Computed values

HfZr (P-6m2), +1% biaxial strain in the (0001) plane
functional: DFT (LDA)
mean atomic volume: 22 Å³/atom

rhombohedral ZnSc₂SnO₆ (R3)
functional: DFT-r2SCAN
mean atomic volume: 12 Å³/atom

tetragonal YbBi₂O₄I (P4/mmm)
functional: optPBE-vdW
mean atomic volume: 19 Å³/atom
measured: volume = 17.92 Å³/atom (diffraction)

orthorhombic YCo (Cmcm), uniaxial strain ∥ [100]: -3%
functional: DFT-PBEsol
mean atomic volume: 19 Å³/atom

rhombohedral Hf₂Si₅C₄Ge₃ (R3m), at p = 1 GPa
functional: DFT-PBEsol
mean atomic volume: 15 Å³/atom

trigonal TeAs₂ (P-3m1)
functional: r2SCAN+D3(BJ)
mean atomic volume: 25 Å³/atom

TaTiCo3Cu (R3m), +0.8% uniaxial strain along [0001]
functional: EAM (force field)
mean atomic volume: 13 Å³/atom

monoclinic Mn₁₆PbGe (C2/m)
functional: DFT-HSE06
mean atomic volume: 11 Å³/atom

Sn3SiO8 (C222)
functional: rigid-ion Morse (force field)
mean atomic volume: 12 Å³/atom

triclinic NaAg₃C₄N₄S₄ (P1)
functional: DFT-PBEsol
mean atomic volume: 18 Å³/atom

tetragonal LiIn₃P₂Te₂ (P-4m2)
functional: DFT-PBEsol
mean atomic volume: 28 Å³/atom

cubic Y₃InN (Pm-3m)
functional: DFT-r2SCAN
remark: doubtful: two programs disagree under PBEsol
mean atomic volume: 22 Å³/atom

Mn3Co4Si (P4/mmm)
functional: SevenNet-l3i5 (machine-learned potential)
remark: doubtful: it relaxed to a cell whose proportions differ from the given one's by over 8%
mean atomic volume: 11 Å³/atom

fcc Sb
functional: CHGNet 0.3.0 (machine-learned potential)
mean atomic volume: 27 Å³/atom
measured: volume = 24.49 Å³/atom (diffraction)

monoclinic AuAgSi₄P₄ (P2/c)
functional: PET-OMat-S (machine-learned potential)
mean atomic volume: 21 Å³/atom

delafossite CuAlO₂ (R-3m), uniaxial strain ∥ [0001]: -2%
functional: rigid-ion Morse (force field)
mean atomic volume: 10 Å³/atom
measured: unstrained CuAlO2 (R-3m): volume = 10.04 Å³/atom (diffraction)

rhombohedral In₃B₂P₅ (R-3m)
functional: DFT-PBEsol
mean atomic volume: 18 Å³/atom

tetragonal Pb₄SnS₃Se₂ (I4/mmm)
functional: DFT-PBEsol
mean atomic volume: 26 Å³/atom

monoclinic C₂H₆Cu (P2₁/c)
functional: r2SCAN+D3(BJ)
mean atomic volume: 7 Å³/atom

tetragonal FePt₂Zn (P4/mmm), +2.4% biaxial strain parallel to (001)
functional: DFT-PBEsol
mean atomic volume: 14 Å³/atom

trigonal CoNiW₂P₄ (P-3m1), at p = 4.5 GPa
functional: DFT-PBEsol
mean atomic volume: 13 Å³/atom

tetragonal InGa₂Al₂P₅ (I-4m2)
functional: SevenNet-l3i5 (machine-learned potential)
mean atomic volume: 22 Å³/atom

gamma-MgH₂ (Pbcn), uniaxial strain ∥ [010]: +1.6%
functional: MACE-MPA-0 (machine-learned potential)
mean atomic volume: 10 Å³/atom
measured: unstrained MgH2 (P42/mnm): volume = 10.27 Å³/atom (diffraction)

NbCo2Ge (Fm-3m)
functional: DFT-PBEsol
mean atomic volume: 13 Å³/atom